Calculated properties

SrSc2O4 [Fd-3m], neutral Sr vacancy, 56-atom cell by hybrid DFT (HSE06) (remark: doubtful: the run may have ended in a false, metastable or unconverged electronic or spin state) => calculated widest gap near the Fermi level 4.277 eV, calculated gap between filled and empty levels 0.000 eV, largest spin moment on one atom 0.697 μB
In2Ga3AsSb4 [Imm2], neutral antisite Ga on the In sublattice (next to 2 As and 2 Sb), calculated in a cell of 30 atoms by r²SCAN0 => calculated widest gap near the Fermi level 1.068 eV, calculated gap between filled and empty levels 1.068 eV
RuFeTe4 [P2/m] by hybrid DFT (HSE06) => calculated widest gap near the Fermi level 1.027 eV, calculated gap between filled and empty levels 1.027 eV
CdZn5Se6 [Cm] by hybrid DFT (HSE06) => calculated widest gap near the Fermi level 2.186 eV, calculated gap between filled and empty levels 2.186 eV; vs measured: CdZn5Se6 (alloy, F-43m): band gap = 2.43 eV (295 K, free-exciton photoluminescence)
Hf3ZrS2Se6 [P1] by HSE06+D3(BJ) => calculated widest gap near the Fermi level 1.180 eV, calculated gap between filled and empty levels 1.180 eV
Mg2SiO4 [Cmc21], Sb substituting for Si, 1 in 6 by DFT-LDA (remark: doubtful: the moment doesn't fit the electron count, so bands are partly filled on this k-mesh) => calculated widest gap near the Fermi level 2.244 eV, calculated gap between filled and empty levels 0.000 eV; vs measured: undoped Mg2SiO4 (forsterite, Pnma): band gap = 8.4 eV (single crystal)
AlBr4 [P-1], neutral interstitial H, calculated in a cell of 30 atoms by HSE06+D3(BJ) => calculated widest gap near the Fermi level 3.355 eV, calculated gap between filled and empty levels 3.355 eV, net spin moment of the cell 1 μB
MgSnN2 [I-42d], Nb-on-Sn substitution, 1 out of 8 by v2-sregTM => calculated widest gap near the Fermi level 1.432 eV, calculated gap between filled and empty levels 0.000 eV; vs measured: undoped MgSnN2 (alloy, Fm-3m): band gap = 2.3 eV
BeZn5S3Se3 [Cm], Te-on-S substitution (site 2 of 3), 1 out of 9 by DFT (r2SCAN) => calculated widest gap near the Fermi level 2.357 eV, calculated gap between filled and empty levels 2.357 eV
TlSnBr3 [R3c], Mg-on-Tl substitution, 1 out of 6 by DD-r²SCANH (remark: doubtful: the moment doesn't fit the electron count, so bands are partly filled on this k-mesh) => calculated widest gap near the Fermi level 1.802 eV, calculated gap between filled and empty levels 0.000 eV, net spin moment of the cell 0.500 μB, largest spin moment on one atom 0.072 μB
Mo3S4 [R-3], F substituting for S (4-fold site), 1 in 16 by DFT-LDA => calculated widest gap near the Fermi level 0.394 eV, calculated gap between filled and empty levels 0.000 eV; vs measured: undoped Mo3S4 (Mo6PbS8 type, R-3): band gap = 0 eV (a metal, no gap)
Ta2O5 [Pmmn], Ge-on-O substitution (site 1 of 3), doped with 2.5% germanium by DSH (remark: doubtful) => calculated widest gap near the Fermi level 1.855 eV; vs measured: Ta2O5 (phase not stated): band gap = 4.0 eV (n-type)
ScAg2CoF7 [Imma] by r²SCANh (remark: not the ground state; doubtful: the result may owe much to the strain of another method's geometry) => calculated widest gap near the Fermi level 1.966 eV, calculated gap between filled and empty levels 1.966 eV
CsCuS4 [P2_12_12_1], Ag-on-Cu substitution, doped with 12.5% silver by DD-r²SCANH+SOC => calculated widest gap near the Fermi level 3.610 eV, calculated gap between filled and empty levels 3.610 eV
Cd2Zn4S5Se [Cm], neutral interstitial Li, calculated in a cell of 36 atoms by hybrid DFT (HSE06) => calculated widest gap near the Fermi level 2.095 eV, calculated gap between filled and empty levels 0.000 eV
Rb2NiBr4Cl2 [I4/mmm], Pt-on-Ni substitution, 1 out of 4 by ωB97X => calculated widest gap near the Fermi level 5.154 eV, calculated gap between filled and empty levels 5.154 eV
Ga4Al3As7 [P1], neutral antisite As on the Ga sublattice (site 2 of 2), calculated in a cell of 42 atoms by SOGGA11 (remark: doubtful) => calculated widest gap near the Fermi level 0.471 eV
cubic RbCdF3, In-on-Cd substitution, 1 out of 7 by DFT (PBEsol) => calculated widest gap near the Fermi level 2.810 eV, calculated gap between filled and empty levels 0.000 eV
ScIn2N3 [Cc] by DFT (PBEsol) => calculated widest gap near the Fermi level 1.317 eV, calculated gap between filled and empty levels 1.317 eV
AgBiSnS4 [Imma], Si-on-Sn substitution, 1 out of 4 by evGW@r²SCAN => calculated widest gap near the Fermi level 0.747 eV, calculated gap between filled and empty levels 0.747 eV
In5P3S3 [Pm], Sb-on-P substitution (site 2 of 2), 1 out of 9 by DD-r²SCANH => calculated widest gap near the Fermi level 1.790 eV, calculated gap between filled and empty levels 1.790 eV
cubic double perovskite Sr2GaTaO6 by DD-RSH-CAM => calculated widest gap near the Fermi level 7.030 eV, calculated gap between filled and empty levels 7.030 eV
Hf2Zr2S3Se5 [P1], neutral Zr vacancy (next to 4 S and 2 Se), 24-atom cell by HISS (remark: doubtful: the cell, or its vacuum, may be too small for this result) => calculated widest gap near the Fermi level 1.385 eV, calculated gap between filled and empty levels 1.385 eV
Cd5Se3Te2 [I-4m2], Ag-on-Cd substitution (site 3 of 3), 1 out of 15 by DFT (r2SCAN) => calculated widest gap near the Fermi level 0.776 eV, calculated gap between filled and empty levels 0.000 eV; vs measured: CdSe0.6Te0.4 (hexagonal, P63mc): band gap = 1.55 eV (film, optical absorption)
SnSSe, As-on-S substitution in a sheet, 1 out of 12 by hybrid DFT (HSE06) => calculated widest gap near the Fermi level 0.972 eV, calculated gap between filled and empty levels 0.972 eV, net spin moment of the cell 1 μB, largest spin moment on one atom 0.431 μB
MgVO3 [Cmcm], W-on-vanadium substitution, 1 out of 8 by hybrid DFT (HSE06) => calculated widest gap near the Fermi level 2.300 eV, calculated gap between filled and empty levels 1.509 eV, net spin moment of the cell 7 μB, largest spin moment on one atom 0.792 μB
CsK2ScP2O8 [P-3m1], Na substituting for K, 1 in 4 by hybrid DFT (HSE06) => calculated widest gap near the Fermi level 6.149 eV, calculated gap between filled and empty levels 6.149 eV
Cd4Zn3S6Se [R3m], neutral S vacancy (site 6 of 6), calculated in a cell of 42 atoms by r²SCAN+D4 => calculated widest gap near the Fermi level 1.341 eV, calculated gap between filled and empty levels 1.341 eV
4H-GeC, neutral antisite Ge on the C sublattice (site 1 of 2), calculated in a cell of 32 atoms by hybrid DFT (HSE06) => calculated widest gap near the Fermi level 1.719 eV, calculated gap between filled and empty levels 1.719 eV
orthorhombic SiS2 [Ibam], Rh-on-Si substitution, doped with 25% rhodium by r²SCAN+rVV10 => calculated widest gap near the Fermi level 1.085 eV, calculated gap between filled and empty levels 0.504 eV
HfTi3O8 [C222], neutral native O interstitial, calculated in a cell of 36 atoms by DFT (r2SCAN) (remark: doubtful: a label or description may not fit the structure that was computed) => calculated widest gap near the Fermi level 2.817 eV
beta-NaFeO2-type LiInS2, neutral S vacancy (site 1 of 2), calculated in a cell of 32 atoms by PBEsol+D3(BJ) => calculated widest gap near the Fermi level 2.166 eV, calculated gap between filled and empty levels 2.166 eV; vs measured: undoped LiInS2 (Pna21): band gap = 3.56 eV (298 K)